Computed values

Crystal	Symmetry	Case	Functional	Remark	Result	experiment
vacancy-ordered double perovskite rubidium hexabromoplatinate(IV)	Fm-3m	-	GGA-PBE	-	cell volume per atom 35 A^3/atom	-
InGaNAs	R3m	+2% biaxial strain in the (11-20) plane	GGA-PBEsol	-	cell volume per atom 19 A^3/atom	-
Al4CuAu	Cccm	-2.4% uniaxial deformation along [100]	MACE-MPA-0 (machine-learned potential)	-	elastic strain energy 4.399 meV atom⁻¹; tension-positive uniaxial stress -3.789 GPa	-
InGaN2	P3m1	at 9 GPa	GW (G₀W₀@LDA)	-	theoretical E_g (direct) 1.262 eV	In0.5Ga0.5N (alloy, wurtzite, P63mc): band gap 1.75 eV (film, 295 K, optical absorption)
germanium(II) telluride	P63mc	-	CHGNet 0.3.0 (machine-learned potential)	-	energy difference ΔE vs. the rock salt (B1) structure 122.6 meV atom⁻¹	-
VTi2CrC4	C2/m	biaxial ε_∥ = +1.6%, (100) plane	r²SCAN	-	lattice parameter a 9.824 angstrom; b lattice parameter 3.017 angstrom; lattice constant c 5.231 angstrom; mass per unit volume 5.366 g/cm^3; mean distance to the closest neighbouring atom 2.104 angstrom; shortest Ti nearest-neighbour distance 2.149 angstrom	-
VMo3S6Se2	Pm	-	GFN1-xTB (tight binding)	doubtful: it relaxed to a cell whose proportions differ from the given one's by over 8%	lowest q = 0 optical phonon frequency ν_opt (minus sign if imaginary) 11.95 1/cm	-
lead sulphide	-	sheet	HSE06@PBE	-	theoretical E_g (direct) 2.182 eV	-